Li2YGaTe4 [I-4] / DFT-LDA / volume 31 Å³/atom
Y<sub>2</sub>IrNiB<sub>2</sub>N<sub>2</sub> [P-4m2] / TPSS / volume 12 Å³/atom
Au<sub>2</sub>As [Fm-3m] / AM05 / volume 20 Å³/atom
K4H2O2BrCl [Pm] / SevenNet-l3i5 (machine-learned potential) / volume 23 Å³/atom
A15 V<sub>3</sub>Co / r2SCAN meta-GGA / volume 12 Å³/atom
SnGe2C5 [R3m] / SevenNet-l3i5 (machine-learned potential) / volume 12 Å³/atom
CdPbF6 [R-3] / PET-MAD-S 1.6 (machine-learned potential) / volume 16 Å³/atom
SnSSe [I4<sub>1</sub>md], +0.5% [110] uniaxial strain / PET-MAD-S 1.6 (machine-learned potential) / volume 25 Å³/atom
Ag<sub>2</sub>HgGeTe<sub>4</sub> [I-42m] / PET-OMAD-S (machine-learned potential) / volume 31 Å³/atom
antiperovskite Cu<sub>3</sub>ZnN / DFT (PBEsol) / volume 12 Å³/atom
Hf<sub>4</sub>C<sub>2</sub>AsTe [P-6m2] / r²SCAN+D3(BJ) / volume 16 Å³/atom
SrYAgSeTe<sub>2</sub> [Cmcm] / HSE06 hybrid DFT / volume 29 Å³/atom
Cu<sub>4</sub>AgAl<sub>5</sub> [P4/mmm] / PET-OMat-S (machine-learned potential) / volume 14 Å³/atom
InGaP<sub>2</sub> [P3m1], -0.75% [1-100] uniaxial strain / r2SCAN meta-GGA / volume 23 Å³/atom
In<sub>2</sub>TeMoO<sub>8</sub> [Cmmm] / MACE-MPA-0 (machine-learned potential) / volume 13 Å³/atom
Fr<sub>2</sub>MoOI<sub>5</sub> [I4mm], -1.5% [110] uniaxial strain / HSE06 hybrid DFT (remark: not the ground state) / volume 45 Å³/atom
AlAsSiSe [P3m1] / SCAN+rVV10 / volume 24 Å³/atom
BeZnSe<sub>2</sub> [I-42d] / PBEsol+D3 / volume 19 Å³/atom
SnGe2Sb2Te6 [R3m], at 2 GPa / r²SCAN+rVV10 / volume 29 Å³/atom
Ge<sub>3</sub>Si [R3m], (0001) in-plane biaxial strain of -1% / AM05 / volume 22 Å³/atom
Ti<sub>2</sub>RhPtGa<sub>2</sub> [P-6m2] / HSE06 hybrid DFT / volume 15 Å³/atom
FrBiF6 [R-3] / PET-MAD-S 1.6 (machine-learned potential) / volume 19 Å³/atom
Hf<sub>2</sub>VAu [P4/mmm] / DFT (PBEsol) / volume 18 Å³/atom
TiN (titanium mononitride) / PET-OMAD-S (machine-learned potential) / volume 9 Å³/atom; vs observed: volume = 9.49 Å³/atom (diffraction)